When Ba2BiTaO6 (R-3) is measured, the band gap is 3.2 eV (film, 40 nm, optical absorption). Ba2BiTaO6 [C2/m] was studied in GW (G₀W₀@HSE06), where its calculated band gap E_g equals 3.84 eV.
LaAuGa2Al4 [P4/mmm] was studied in PBEsol, where its C33 equals 149.7 GPa, its C44 equals 62.68 GPa, its ν_VRH equals 0.280, its longitudinal sound speed in the polycrystalline material equals 4.916 km s⁻¹, its v_t (polycrystal) equals 2.717 km s⁻¹ and its θ_D from elastic constants equals 337.2 K.
orthorhombic Ba3HfTi2O9 [Amm2, #38] (-0.75% biaxial strain in the (010) plane) was studied in r2SCAN, where its CBM effective mass equals 2.40 m_e.
monoclinic Pb2SiS4 [P2_1/m, #11] was studied in optB88-vdW, where its CBM effective mass equals 0.36 m_e.
Within MS-PBEl, Y2Co5Sb2 [P4/mmm] is found to have a total magnetic moment per atom of 0.59 μB per atom.
Within r2SCAN, monoclinic Sr5BiPO2 [Cm, #8] (on the lattice of Ba5BiPO2) is found to have a strong-absorption edge at α = 10 × 10⁴ cm⁻¹ of 1.886 eV, a reflectance at 589 nm of 30.84 %, a refractive index n (λ = 589 nm) of 3.313, a k at 589 nm of 0.746, a refractive index n (λ = 193 nm) of 1.226 and a k at 193 nm of 1.171.
Within HSE06, monoclinic Li3RhH6 [C2/m, #12] is found to have a calculated band gap E_g of 4.15 eV.
Within LDA, Na2CdBr4 [Cmmm] (-2.25% uniaxial strain along [001], other dimensions held) (remark: doubtful) is found to have a hole effective mass (harmonic mean over directions) of 1.525 m_e.
Within PBEsol, monoclinic Sr3V2O8 [C2, #5] (-0.8% biaxial strain in the (001) plane) is found to have a maximum first-shell bond length around vanadium of 1.714 Å and a strain perpendicular to the (001) plane of 0.542 %.
monoclinic TaW3C2N2 [Cm, #8] (-1.6% uniaxial strain along [001]) was studied in PBEsol, where its density of states within about 0.2 eV of the Fermi energy equals 0.207 states/eV per atom, its E(ε) − E(0) equals 5.602 meV atom⁻¹ and its tension-positive uniaxial stress equals -10.98 GPa.
triclinic Sr3LaTa2Fe2O12 [P1, #1] (spins alternating (001) planes) was studied in HSE06, where its total magnetic moment per atom equals 0.00 μB per atom.
rhombohedral In7As4Sb3 [R3, #146] was studied in PBEsol (remark: without LO-TO splitting), where its highest phonon wavenumber at q = 0 (without LO–TO splitting) equals 212 cm^-1.